Computed values

TaNbC2 [P4/mmm], at 2.5 GPa | r²SCAN | volume per atom 11.1 Å3/atom
Zr4SeTe7 [No. 156] | rVV10 | formation enthalpy -0.78 eV atom⁻¹
Ta2NbTi2C5 [No. 160], +1% biaxial strain parallel to (10-10) | PBE | calculated VBM–CBM gap 0.00 eV
GaAlCu2S4 [No. 164] | PBEsol0 | calculated VBM–CBM gap 2.34 eV
MoP [No. 187], +1.2% biaxial strain parallel to (0001) | rSCAN | calculated VBM–CBM gap 0.00 eV; vs expt.: unstrained MoP (P-6m2): band gap = 0 eV (a metal, no gap)
Hf3Sb2S3 [No. 189] | PBEsol | formation enthalpy -0.99 eV atom⁻¹
BiCu2S3 [No. 14], -0.75% [100] uniaxial strain | PET-OMat-S (machine-learned potential) | volume per atom 22.0 Å3/atom
RuBiO3 [No. 161] | MACE-MPA-0 (machine-learned potential) | formation enthalpy -1.10 eV atom⁻¹
P2SiWO8 [Pm] | LDA | hole effective mass (harmonic mean over directions) 1.176 m0
SnSi3O8 [P3m1] | PBE | a-axis length 5.464 Å | unit-cell parameter c 9.196 Å | mass density 2.312 g/cm³ | average nearest-neighbor distance ⟨dNN⟩ 1.640 Å
ZnGeN2 [No. 160] | PBE+D3(BJ) | arithmetic mean of the Voigt and Reuss shear moduli 75.79 GPa | Hill Young's modulus EH 194.7 GPa | second-order elastic constant C11 267.6 GPa | second-order elastic constant C12 107.2 GPa | second-order elastic constant C13 75.03 GPa | second-order elastic constant C33 304.3 GPa
ZrHfS4 [P-4m2] | GW (G0W0 from PBEsol) | calculated VBM–CBM gap 1.34 eV
Al2PAs [No. 160] | r²SCAN | calculated VBM–CBM gap 1.74 eV
Zn4MgO5 [No. 12], +1.5% [001] uniaxial strain | PBEsol | electron effective mass 0.21 m0
AgI [No. 216], -1.5% biaxial strain parallel to (001) | PBE | mass density 5.395 g/cm³ | average nearest-neighbor distance ⟨dNN⟩ 2.864 Å | shortest I–neighbor distance in the first coordination shell 2.864 Å | longest I bond length in the first coordination shell 2.864 Å | (001) out-of-plane strain 2.320 %; vs expt.: unstrained AgI (miersite, F-43m): density = 5.67 g/cm³ (calculated from X-ray cell)
LiAgH2O2 [Pm] | r²SCAN | calculated minimum direct band gap 1.854 eV
Mo3TaS5Se3 [No. 156], +3% biaxial strain parallel to (0001) | r2SCAN+D3(BJ) | total energy per atom referenced to zero strain 26.00 meV atom⁻¹ | average in-plane stress (tensile positive) 7.069 GPa
AlGaLi2O4 [No. 20], +2% biaxial strain parallel to (001) | PBE | hole effective mass (harmonic mean over directions) 2.748 m0 | total energy per atom referenced to zero strain 3.711 meV atom⁻¹ | average in-plane stress (tensile positive) 2.923 GPa
AlGa2As2Sb [No. 8] | r2SCAN+rVV10 (remark: doubtful: it includes the strain energy of another functional's geometry) | formation enthalpy -0.35 eV atom⁻¹
Ni5Ge3 [C2/c], -2% biaxial strain in the (100) plane | PBE | average DOS within approximately ±0.4 eV of the Fermi level 0.564 states/eV per atom | total energy per atom referenced to zero strain 7.288 meV atom⁻¹ | average in-plane stress (tensile positive) -5.234 GPa
In2PAs [No. 115], +2% biaxial (001) strain at constant perpendicular cell length | LDA | average nearest-neighbor distance ⟨dNN⟩ 2.591 Å | shortest As–neighbor distance in the first coordination shell 2.627 Å | longest As bond length in the first coordination shell 2.627 Å
NaLiO2 [P3m1] | PBEsol | formation enthalpy -1.22 eV atom⁻¹
CoCu [R-3m] | PBE | average DOS within approximately ±0.2 eV of the Fermi level 0.921 states/eV per atom | ⟨vF⟩ 3.574 10⁵ m/s | DOS spin polarization near EF -62.98 % | highest spin magnetic moment among all atomic sites 1.602 μ_B
Ge5SiN8 [I-4] | PBEsol | calculated VBM–CBM gap 2.21 eV
AlInPSb [No. 25], +1.5% biaxial (010) strain at constant perpendicular cell length | GW (G0W0 from PBE) | calculated minimum direct band gap 0.683 eV
FeCoSi4 [R-3m], at 5 GPa | PET-OMat-S (machine-learned potential) | volume per atom 12.6 Å3/atom
AlGa2N2As [No. 156] | PET-OMat-S (machine-learned potential) | arithmetic mean of the Voigt and Reuss shear moduli 56.61 GPa | Hill Young's modulus EH 144.2 GPa | second-order elastic constant C11 174.5 GPa | second-order elastic constant C12 69.38 GPa | second-order elastic constant C13 56.62 GPa | second-order elastic constant C33 247.1 GPa
AlIn5SbAs5 [Pm] | PBEsol | formation enthalpy -0.20 eV atom⁻¹
NiMn6Ge4 [No. 166] | PBE | highest spin magnetic moment among all atomic sites 2.380 μ_B
NbTaNa2O6 [No. 123], -4.5% [100] uniaxial strain | revTPSS (remark: doubtful) | electron effective mass 0.36 m0
W2CdMgO8 [No. 3] | r²SCAN | volume per atom 11.8 Å3/atom
AsSbSe2Te [P2/m] | r2SCAN+D3(BJ) | lowest zone-centre optic mode frequency (negative when imaginary) -89.13 cm^-1